DFT results

Formula, Symmetry, Case, Functional, Result, experiment
GaAlPSb, #156, -, r2SCAN meta-GGA, elastic modulus C33 154.5 GPa; elastic modulus C44 32.88 GPa; Hill-averaged Poisson ratio 0.247; empirically predicted hardness H_V 6.306 GPa; v_L (polycrystal) 5.417 km s⁻¹; polycrystalline transverse sound velocity 3.139 km s⁻¹, -
ordered Ge0.25Si0.75, #115, -, r2SCAN meta-GGA, elastic modulus C33 158.0 GPa; elastic modulus C44 79.11 GPa, -
CoAl5, #167, -, DFT (PBEsol), elastic modulus C33 153.8 GPa; elastic modulus C44 8.29 GPa, -
GaAl2Sb3, P3m1, -, DFT (PBEsol), elastic modulus C33 103.4 GPa; elastic modulus C44 26.15 GPa, -
tetragonal barium peroxide, #139, -, r2SCAN+rVV10, elastic modulus C33 159.2 GPa; elastic modulus C44 31.12 GPa; Hill-averaged Poisson ratio 0.283; v_L (polycrystal) 4.890 km s⁻¹; polycrystalline transverse sound velocity 2.691 km s⁻¹; Debye temperature derived from elastic moduli 352.1 K, -
Ca2ZnN2, #139, -, DFT (PBEsol), elastic modulus C33 238.4 GPa; elastic modulus C44 28.95 GPa; Hill-averaged Poisson ratio 0.268; v_L (polycrystal) 6.434 km s⁻¹; polycrystalline transverse sound velocity 3.622 km s⁻¹; Debye temperature derived from elastic moduli 479.0 K, -
LaIn2N3, #164, -, r2SCAN meta-GGA, elastic modulus C33 280.9 GPa; elastic modulus C44 63.75 GPa, -
TaSnPtS6, #156, -, rev-vdW-DF2, elastic modulus C33 38.35 GPa; elastic modulus C44 16.16 GPa; Hill-averaged Poisson ratio 0.238, -
KYS2, R-3m, -, DFT-LDA, elastic modulus C33 88.90 GPa; elastic modulus C44 35.07 GPa; Hill-averaged Poisson ratio 0.242; v_L (polycrystal) 5.476 km s⁻¹; polycrystalline transverse sound velocity 3.196 km s⁻¹; Debye temperature derived from elastic moduli 365.6 K, -
TiRuO4, #113, -, DFT (PBE), elastic modulus C33 311.0 GPa; elastic modulus C44 112.1 GPa, -
t-selenium, -, -, DFT (PBE), elastic modulus C33 72.09 GPa; elastic modulus C44 14.01 GPa; Hill-averaged Poisson ratio 0.221; polycrystalline transverse sound velocity 1.249 km s⁻¹, "C33 74.1 GPa, C44 18.3 GPa (at room temperature, on a single crystal), Poisson's ratio 0.27 (from measured elastic constants, ultrasonic); Se (amorphous): transverse speed of sound 0.96 km/s (290 K)"
Ba2ZrPbO6, P4/mmm, -, r2SCAN meta-GGA, elastic modulus C33 291.2 GPa; elastic modulus C44 76.17 GPa; Hill-averaged Poisson ratio 0.253; v_L (polycrystal) 6.056 km s⁻¹; polycrystalline transverse sound velocity 3.481 km s⁻¹; Debye temperature derived from elastic moduli 462.8 K, -
ZnGeTi2O6, R3, -, DFT (PBE), elastic modulus C33 140.4 GPa; elastic modulus C44 19.31 GPa; Hill-averaged Poisson ratio 0.390; v_L (polycrystal) 6.019 km s⁻¹; polycrystalline transverse sound velocity 2.555 km s⁻¹; Debye temperature derived from elastic moduli 382.4 K, -
anti-Ruddlesden–Popper Ca4As2O, I4/mmm, -, DFT (PBEsol), elastic modulus C33 117.2 GPa; elastic modulus C44 38.69 GPa; Hill-averaged Poisson ratio 0.212; v_L (polycrystal) 5.858 km s⁻¹; polycrystalline transverse sound velocity 3.542 km s⁻¹; Debye temperature derived from elastic moduli 415.5 K, -
TiSiO4, P-421m, on the lattice of GeSiO4, DFT (PBE), elastic modulus C33 630.0 GPa; elastic modulus C44 162.3 GPa, -
scandium nitride, #186, lattice fixed to that of InN, DFT (PBEsol), elastic modulus C33 127.7 GPa; elastic modulus C44 58.60 GPa; Hill-averaged Poisson ratio 0.277; v_L (polycrystal) 7.316 km s⁻¹; polycrystalline transverse sound velocity 4.065 km s⁻¹; Debye temperature derived from elastic moduli 540.9 K, unstrained ScN (Fm-3m): Debye temperature 721 K
Zr2Co2PSb, R3m, -, DFT (PBE), elastic modulus C33 248.1 GPa; elastic modulus C44 79.80 GPa, -
3R-tungsten disulfide, #160, -, GFN1-xTB (tight binding), elastic modulus C33 75.74 GPa; elastic modulus C44 14.48 GPa; Hill-averaged Poisson ratio 0.243, -
Cu2ScGaO4, #164, -, DFT (PBEsol), elastic modulus C33 440.7 GPa; elastic modulus C44 22.92 GPa, -
CdZnSe2, P3m1, -, DFT (PBEsol), elastic modulus C33 106.6 GPa; elastic modulus C44 17.07 GPa, -
In2Ga3AlP6, #156, lattice fixed to that of In2Ga3AlAs6, DFT (PBEsol), elastic modulus C33 110.4 GPa; elastic modulus C44 34.92 GPa; Hill-averaged Poisson ratio 0.163; v_L (polycrystal) 5.096 km s⁻¹; polycrystalline transverse sound velocity 3.232 km s⁻¹; Debye temperature derived from elastic moduli 364.3 K, -
NaSbSe2, #166, -, r2SCAN meta-GGA, elastic modulus C33 56.46 GPa; elastic modulus C44 24.21 GPa; Hill-averaged Poisson ratio 0.243; v_L (polycrystal) 3.873 km s⁻¹; polycrystalline transverse sound velocity 2.257 km s⁻¹; Debye temperature derived from elastic moduli 252.1 K, -
Y2InAlN4, P3m1, -, DFT (PBEsol), elastic modulus C33 156.5 GPa; elastic modulus C44 40.26 GPa, -
AlBa2NbO6, P4/mmm, -, r2SCAN meta-GGA, elastic modulus C33 241.1 GPa; elastic modulus C44 129.2 GPa, -